Simulation summary

PBE run on ordered Hg0.5Zn0.5Se [P3m1, #156], (11-20) face, 8.5 Å thin film finished: E_vac − E_CBM = 4.48 eV
PBEsol run on cubic LaH2, (110) face, 9.9 Å thin film finished: surface energy = 0.96 J/m2
PBEsol run on inverse perovskite Ti3InC, point defect Ta_Ti, x_Ta = 8.33% finished: a-axis lattice constant = 4.208 Å, average bond length at the dopant site (2 nearest neighbors) = 2.155 Å, relative change in volume per atom = 0.602 %
HSE06@PBE run on ordered Cd0.5Zn0.5S [P3m1, #156] finished: calculated widest DOS gap near the Fermi level EF = 2.446 eV, calculated energy of the lowest unoccupied state relative to the highest occupied state = 2.446 eV
PBEsol run on CaF2-type CoSi2, point defect Si_i⁰, 24-atom simulation cell, Co-rich chemical potentials finished: formation energy E_f = 2.93 eV
PBE+D3(BJ) run on InGa2AlAs4 [P3m1, #156], point defect V_As⁰ (next to 1 Al and 3 Ga), 32-atom supercell, referenced to the pure elements (remark: doubtful: it includes the strain energy of another functional's geometry) finished: formation energy E_f = 3.09 eV
PBEsol run on ordered W0.5Mo0.5O3 [P4cc, #103] finished: a-axis lattice constant = 5.200 Å, cell parameter along the c axis = 7.975 Å, volumetric mass density = 5.788 g/cm³, average nearest-neighbor distance = 1.812 Å, average nearest-neighbor distance around W (CN = 5) = 1.867 Å
r2SCAN run on LiCa3MgB3N6 [R-3m, #166] finished: volumetric mass density = 2.652 g/cm³, average nearest-neighbor distance = 1.720 Å, a-axis lattice constant = 10.02 Å, cell parameter along the c axis = 5.790 Å, average nearest-neighbor distance around Ca (CN = 6) = 2.547 Å, average nearest-neighbor distance around Mg (CN = 6) = 2.342 Å
PBE run on cubic K2SiF6, (110) face, 5.7 Å thin film finished: E_vac − E_CBM = 1.40 eV
PBE run on GaAl2N3 [P3m1, #156], point defect Al_Ga⁰, 24-atom supercell under +2% (0001) biaxial strain ({111} of the parent cubic lattice), pure-element chemical potentials finished: formation energy E_f = -1.82 eV
PBEsol run on SrCdSbF [P4/nmm] (remark: doubtful) finished: reciprocal of the direction-averaged inverse hole effective mass = 0.282 m₀
PBEsol run on HfOS [P213, #198], (001) face, 8.4 Å thin film finished: ionisation energy = 5.12 eV
PBEsol run on CO2 [Ima2], P substituting for O (site 2 of 3), 12.5% P finished: a-axis lattice constant = 9.278 Å, cell length b = 6.986 Å, cell parameter along the c axis = 4.032 Å, average bond length at the dopant site (2 nearest neighbors) = 1.936 Å, relative change in volume per atom = 16.31 %
r2SCAN run on HfZrN2 [P-6m2], neutral Zr-on-Hf antisite, under -1.2% of biaxial strain in the (0001) plane, 36-atom cell finished: N(E) within ~0.4 eV of EF = 0.245 states/eV per atom
LDA run on TaMoN2 [P-3m1, #164], (10-10) face, 4.9 Å thin film finished: electron work function = 4.93 eV
PBE run on InGaCuO4 [R3m, #160] (remark: doubtful) finished: N(E) within ~0.4 eV of EF = 0.267 states/eV per atom, spin polarisation near the Fermi level = -64.40 %
HSE06 run on ordered SnS0.5Se0.5 [R-3m, #166], (11-20) face, 8.3 Å thin film finished: E_vac − E_CBM = 3.61 eV
MACE-MPA-0+D3(BJ) (machine-learned potential) run on Mo4S2Se5Te [P3m1, #156], point defect Cl_S (site 1 of 2), 1 out of 6 finished: ΔE_sub = 0.39 eV
PBEsol run on CoNi2Si6 [P-3m1, #164], (10-10) face, 13.1 Å thin film finished: surface energy = 1.81 J/m2
r2SCAN run on ordered Cd0.6Hg0.4S [R3m, #160], point defect Bi_S (site 1 of 5), x_Bi = 5% finished: a-axis lattice constant = 4.192 Å, cell parameter along the c axis = 51.59 Å, average bond length at the dopant site (4 nearest neighbors) = 2.795 Å, relative change in volume per atom = 2.062 %
PBE run on ordered Sn0.25Si0.75 [Pmma, #51] finished: a-axis lattice constant = 3.994 Å, cell length b = 4.084 Å, cell parameter along the c axis = 11.64 Å
MACE-MPA-0 (machine-learned potential) run on In5GaAs2N4 [Cm, #8] finished: bulk modulus = 91 GPa
r2SCAN run on zinc-blende SiC finished: calculated widest DOS gap near the Fermi level EF = 1.713 eV, calculated energy of the lowest unoccupied state relative to the highest occupied state = 1.713 eV; vs observed: band gap = 2.3 eV
vdW-DF-cx run on Ta3NbN4O4 [Cm, #8] (remark: doubtful) finished: conduction-band effective mass = 0.92 m₀
PBEsol run on β-Nb2N, (10-10) face, 13.7 Å thin film finished: N(E) within ~0.2 eV of EF = 0.630 states/eV per atom
GFN1-xTB (tight binding) run on Si4Ge3C [P-43m, #215] finished: bulk modulus = 100 GPa
PET-OMat-S+D3(BJ) (machine-learned potential) run on K2Na2H4SeS3 [Cm, #8] finished: G_Hill = 5.86 GPa, aggregate Young's modulus Y (VRH) = 15.85 GPa, highest Γ-point phonon frequency of the simulation cell = 2580 1/cm, KNaH2S2–KNaH2Se2 mixing energy (Pm endmembers as reference) = -1.211 meV/atom, VRH Poisson's ratio = 0.353, vL (polycrystal) = 3.509 km s⁻¹
PBEsol run on Cd2PbO4 [I4/mmm, #139] (remark: doubtful: it includes the strain energy of another functional's geometry) finished: enthalpy of formation = -0.64 eV atom⁻¹
PBE run on MoPt2-type VPt2 [Immm], (010) surface, 7.6 Å film finished: average nearest-neighbor distance = 2.651 Å, film thickness measured between the outermost atomic centers = 5.747 Å, shortest nearest-neighbor distance = 2.605 Å
LDA run on ScInAlGaN4 [P2/m, #10] (remark: doubtful: it includes the strain energy of another functional's geometry) finished: enthalpy of formation = -1.01 eV atom⁻¹
rVV10 run on Hf3Zr2S9Se [Cm, #8] finished: enthalpy of formation = -1.66 eV atom⁻¹
PBEsol run on NiPdSi2 [P21, #4] finished: average volume per atom = 12.6 Å^3/atom